With r2SCAN, we obtain for Ti5Ir7 in P-3m1 (at the lattice parameters of Ti5Co7) a density of states within about 0.4 eV of the Fermi level of 0.816 states/eV per atom.

Calculations on TaCoNi2 in Pmmn with EAM (force field) yield a shear modulus (Hill average) of 78.45 GPa, a Young's modulus (Hill average) of 209.2 GPa, an energy relative to the Amm2 structure of -0.010 meV/atom, a Poisson's ratio (Hill average) of 0.333, a longitudinal speed of sound in a polycrystal of 5.049 km/s and a transverse speed of sound in a polycrystal of 2.526 km/s.

Calculations on MgAu2Ga in Fm-3m (biaxially strained by +2.4% in the (001) plane) with PET-MAD-S 1.6 (machine-learned potential) yield an energy relative to the unstrained cell of -0.597 meV/atom and a mean in-plane stress, positive in tension of -0.169 GPa.

Calculations on Ca3MgO in Pm-3m with HSE06 yield a bulk modulus of 43 GPa.

With MACE-MPA-0 (machine-learned potential), we obtain for BaZn7O8 in P3m1 a volume of 13.9 Å³ per atom.

Calculations on O (oxygen) in Cmme with LDA yield a shear modulus (Hill average) of 7.33 GPa, a Young's modulus (Hill average) of 19.48 GPa, an energy relative to the C2/m structure of -217.3 meV/atom and a Poisson's ratio (Hill average) of 0.329.

Calculations on C30H12O4 in P-1 (at 2 GPa) with r²SCAN+rVV10 yield a volume of 8.5 Å³ per atom. Measurements on C30H12O4 (P-1) at ambient pressure find a volume of 9.64 Å³/atom (100 K, diffraction).

With AM05, we obtain for Al4NP2As in Pmm2 (remark: doubtful) a mean electron effective mass of 0.21 electron masses.

With r2SCAN, we obtain for MnRhAu in P4/nmm a density of states within about 0.2 eV of the Fermi level of 0.564 states/eV per atom, a spin polarisation near the Fermi level of 16.09 % and a largest spin moment on one atom of 4.028 μB.

Calculations on TeSbCl in P3m1 with PBEsol+D3 (remark: doubtful: it relaxed to a cell whose proportions differ from the given one's by over 8%) yield a bulk modulus of 36 GPa.

With PBEsol, we obtain for Ta4V3CrFe4 in P2/m (remark: without LO-TO splitting) a highest zone-center phonon frequency of 380 cm⁻¹.

Calculations on BaEuAg2Cu2Ge4 in C222 (under uniaxial strain of +2% in the [001] direction) with HSE06 yield a calculated band gap of 0.00 eV.